First-principles data

crystal & symmetry & case & method & remark & result & lab value \\
\hline
Ca2PbBr6 & P-31m & (10-10) surface, 18.9 Å film & r2SCAN & - & CBM depth below vacuum 2.5 eV & - \\
PdTe5 & No. 10 & - & PBEsol+DMFT & - & maximum long-time d-shell magnetic moment in the paramagnetic phase 0.034 μ_B; maximum short-time (τ = 0) d-shell moment 0.807 μ_B; mass enhancement m*/m 1.010 & - \\
rubidium permanganate & No. 62 & (001) surface plane, 7.6 Å thin film & HSE06 & - & mean nearest-neighbour (NN) spacing 1.812 angstrom; extent of the slab's atomic coordinates along the surface normal 6.894 angstrom; minimum interatomic distance 1.565 angstrom & - \\
ordered AgTe0.5SSe0.5 & No. 36 & Sb dopant on a Se site (Sb_Se), sublattice concentration 1/4 & HSE06 & - & computed max. energy gap near E_F 1.052 eV; computed ε(lowest unoccupied) − ε(highest occupied) 0.000 eV & - \\
ordered WVS2.5Te1.5 & No. 156 & neutral missing Te atom (Va_Te) (site 2 of 3), relative to the pure elements, supercell of 36 atoms & HSE06 & doubtful: it includes the strain energy of another functional's geometry & ΔE_f 1.9 eV & - \\
molybdenum tetrabromide & No. 12 & - & PBEsol+DMFT & - & maximum long-time d-shell magnetic moment in the paramagnetic phase 0.810 μ_B; maximum short-time (τ = 0) d-shell moment 1.882 μ_B & - \\
HfTi2C2N & No. 156 & (11-20) surface plane, 4.7 Å thin film & r2SCAN & - & computed bandgap energy 0.0 eV & - \\
Ag2HgGeSe2Te2 & No. 42 & - & PBEsol & without LO-TO splitting & maximum zone-center phonon frequency (no LO-TO splitting) 235 cm⁻¹ & - \\
Sr2Zn5Ge3 & No. 35 & Li dopant on a Zn site (Li_Zn) (next to 1 Ge and 4 Zn), sublattice concentration 1/15 & r2SCAN+SOC & - & energy of substitution 0.4 eV & - \\
calcium fluoride & No. 225 & Ta dopant on a Ca site (Ta_Ca), sublattice concentration 1/8 & r2SCAN+rVV10 & - & energy of substitution 8.8 eV & - \\
MgHgZnS3 & Imm2 & (010) surface, 4.0 Å film & LDA & - & ionization potential (IP) 6.1 eV & - \\
cobalt diselenide & No. 227 & (001) surface plane, 11.9 Å thin film & PBEsol & - & electron work function 5.2 eV & - \\
In3Se2S2 & No. 160 & neutral In interstitial (In_i), 28-atom simulation cell & r2SCAN+rVV10 & - & average DOS within approximately ±0.4 eV of the Fermi level 0.180 states/eV per atom & - \\
Zr3S2Te4 & No. 146 & - & r2SCAN & - & average DOS within approximately ±0.4 eV of the Fermi level 0.198 states/eV per atom & - \\
Sc5AsSe4 & Immm & - & PBEsol & - & average DOS within approximately ±0.2 eV of the Fermi level 0.514 states/eV per atom; arithmetic mean of the Voigt and Reuss shear moduli 47.71 GPa; VRH Young's modulus 121.8 GPa; ν (Hill average) 0.277; longitudinal sound speed in the polycrystalline material 5.453 km s⁻¹; aggregate shear-wave velocity V_S 3.030 km s⁻¹ & - \\
Sr3Ga2As4 & No. 15 & neutral missing Ga atom (V_Ga), 36-atom simulation cell & r2SCAN & - & total spin moment per cell 1 μ_B; max. atomic spin moment m_s 0.307 μ_B & - \\
CaZnGa3 & I4mm & (100) surface, 8.3 Å film & r2SCAN & - & surface energy σ 0.9 J m-2 & - \\
wolframite-type scandium niobate & No. 13 & - & DD-RSH-CAM & - & computed max. energy gap near E_F 6.294 eV; computed ε(lowest unoccupied) − ε(highest occupied) 6.294 eV & band gap 4.8 eV (monoclinic wolframite-type, powder, UV-vis diffuse reflectance) \\
cubic perovskite rubidium magnesium chloride & - & Cu dopant on a Mg site (Cu_Mg), sublattice concentration 1/7 & r2SCAN+rVV10 & doubtful: the run may have ended in a false, metastable or unconverged electronic or spin state & computed max. energy gap near E_F 4.080 eV; computed ε(lowest unoccupied) − ε(highest occupied) 0.000 eV & - \\
Ta5WC6 & C2/m & - & r2SCAN & - & minimum interatomic distance 2.194 angstrom & - \\
KBiO2 & No. 15 & (100) surface plane, 9.6 Å thin film & PBEsol & - & CBM depth below vacuum 3.3 eV & - \\
Co2AuSn4 & R-3m & (0001) surface, 9.0 Å film & HSE06 & - & average DOS within approximately ±0.2 eV of the Fermi level 0.364 states/eV per atom & - \\
Hf2Ga5 & P4/mbm & - & MACE-MPA-0 (machine-learned potential) & - & mean atomic volume 19 Å^3/atom & - \\
ordered In0.2Al0.8As0.2P0.8 & No. 44 & - & PET-OMat-S (machine-learned potential) & - & mean atomic volume 22 Å^3/atom & - \\
ordered In0.5Ga0.5P0.5Sb0.5 & No. 25 & (100) surface plane, 6.3 Å thin film & HSE06 & - & computed bandgap energy 0.4 eV & - \\
Mn5FeGe3 & P63/mcm & neutral Fe vacancy, 36-atom cell, from the pure elements & LDA & doubtful: it includes the strain energy of another functional's geometry & ΔE_f 0.8 eV & - \\
Pd2Au2Al & No. 139 & (101) surface plane, 8.6 Å thin film & optB88-vdW & - & average DOS within approximately ±0.2 eV of the Fermi level 0.354 states/eV per atom & - \\
LaBiTe & No. 62 & neutral missing Bi atom (V_Bi), relative to the pure elements, supercell of 24 atoms & SOGGA & doubtful: it includes the strain energy of another functional's geometry & ΔE_f 1.9 eV & - \\
InAlS3 & - & P substituting for S (site 1 of 3) in a sheet, 1 in 24 & LDA & doubtful & ionization potential (IP) 6.5 eV & - \\
MoCr4 & No. 87 & (110) surface plane, 9.1 Å thin film & HSE06 & doubtful: it includes the strain energy of another functional's geometry & surface energy σ 3.8 J m-2 & - \\
BeAg2SiTe4 & No. 82 & Zn dopant on an Ag site (Zn_Ag) (site 1 of 2), sublattice concentration 1/16 & r2SCAN & doubtful & energy of substitution 0.6 eV & - \\
ordered InSbSe0.25S0.75 & No. 8 & - & r2SCAN+D3(BJ) & - & CBM effective mass 0.39 m_e & - \\